orthorhombic YWN3 (Cmcm, orthorhombic), neutral V_W, 30-atom supercell by PBEsol (remark: doubtful: the moment doesn't fit the electron count, so bands are partly filled on this k-mesh) => theoretical largest energy gap near the Fermi level 0.934 eV, theoretical ε(lowest unoccupied) − ε(highest occupied) 0.000 eV
tetragonal Sc5Al3N8 (P4mm, tetragonal), Si_Al (site 2 of 2), 8.33% Si substitution by PBEsol => theoretical largest energy gap near the Fermi level 0.261 eV, theoretical ε(lowest unoccupied) − ε(highest occupied) 0.000 eV
wolframite-type indium vanadate (P2/c, monoclinic) by DD-RSH-CAM => theoretical largest energy gap near the Fermi level 4.091 eV, theoretical ε(lowest unoccupied) − ε(highest occupied) 4.091 eV
tetragonal Ga2Al3N5 (I4/mmm, tetragonal), Zn_Al (site 1 of 2), 1 in every 15 substituted by PBEsol (remark: doubtful: the moment doesn't fit the electron count, so bands are partly filled on this k-mesh) => theoretical largest energy gap near the Fermi level 1.762 eV, theoretical ε(lowest unoccupied) − ε(highest occupied) 0.000 eV [measured: Al0.6Ga0.4N (alloy, wurtzite, P63mc): band gap = 4.72 eV (film, 295 K, optical transmission)]
Sn2OFBr (C2/m), In substituting for Sn, 1 in 12 by HISS (remark: doubtful: the cell isn't fully relaxed) => theoretical largest energy gap near the Fermi level 1.811 eV, theoretical ε(lowest unoccupied) − ε(highest occupied) 1.811 eV, total magnetization of the cell 1 Bohr magnetons, maximum atom-resolved spin moment 0.197 Bohr magnetons
monoclinic K2ScInO4 (P2/m, monoclinic), P_O (next to 2 In and 1 Sc), 1 in every 16 substituted by r²SCAN0 (remark: doubtful) => theoretical largest energy gap near the Fermi level 2.567 eV
monoclinic Y2Sc3GaN6 (C2/m, monoclinic), neutral O_i, 36-atom supercell by r2SCAN => theoretical largest energy gap near the Fermi level 1.226 eV, theoretical ε(lowest unoccupied) − ε(highest occupied) 1.226 eV
monoclinic BaTiO3 (BTO) (Pm, monoclinic) by r²SCANh => theoretical largest energy gap near the Fermi level 3.095 eV, theoretical ε(lowest unoccupied) − ε(highest occupied) 3.095 eV [measured: BaTiO3 (perovskite, P4mm): band gap = 3.3 eV (approximate)]
orthorhombic InGa2As3 (Pmm2, orthorhombic), Pb_Ga (site 2 of 3), 1 in every 8 substituted by HSE06 => theoretical largest energy gap near the Fermi level 0.267 eV, theoretical ε(lowest unoccupied) − ε(highest occupied) 0.000 eV
orthorhombic Mg4STe3 (Pmn21, orthorhombic), Br_S, 1 in every 4 substituted by PBEsol => theoretical largest energy gap near the Fermi level 2.242 eV, theoretical ε(lowest unoccupied) − ε(highest occupied) 0.000 eV
monoclinic CsTiTe2 (C2/c, monoclinic) by HSE06 => theoretical largest energy gap near the Fermi level 1.932 eV, theoretical ε(lowest unoccupied) − ε(highest occupied) 1.932 eV, maximum atom-resolved spin moment 0.964 Bohr magnetons
trigonal CdHg3Zn2S6 (P3m1, trigonal), neutral V_S (site 1 of 6), 36-atom supercell by HSE06 => theoretical largest energy gap near the Fermi level 1.430 eV, theoretical ε(lowest unoccupied) − ε(highest occupied) 1.430 eV
trigonal CdZn5S4Te2 (P3m1, trigonal), As_S (site 4 of 4), 1 in every 16 substituted by HSE06 (remark: doubtful: the run may have ended in a false, metastable or unconverged electronic or spin state) => theoretical largest energy gap near the Fermi level 1.165 eV, theoretical ε(lowest unoccupied) − ε(highest occupied) 0.000 eV
hexagonal perovskite barium nickelate, Na_Ba, 1 in every 6 substituted by HSE06 => theoretical largest energy gap near the Fermi level 3.035 eV, theoretical ε(lowest unoccupied) − ε(highest occupied) 0.000 eV
K2Cu3Se4O12 (P-1), F substituting for O (site 5 of 6), 1 in 24 by HSE06 => theoretical largest energy gap near the Fermi level 0.990 eV, theoretical ε(lowest unoccupied) − ε(highest occupied) 0.555 eV, total magnetization of the cell 5 Bohr magnetons, maximum atom-resolved spin moment 0.782 Bohr magnetons
YMnGeO5 (P-1), In substituting for Ge, 1 in 4 by HSE06 => theoretical largest energy gap near the Fermi level 2.551 eV, theoretical ε(lowest unoccupied) − ε(highest occupied) 2.551 eV, total magnetization of the cell 1 Bohr magnetons, maximum atom-resolved spin moment 3.447 Bohr magnetons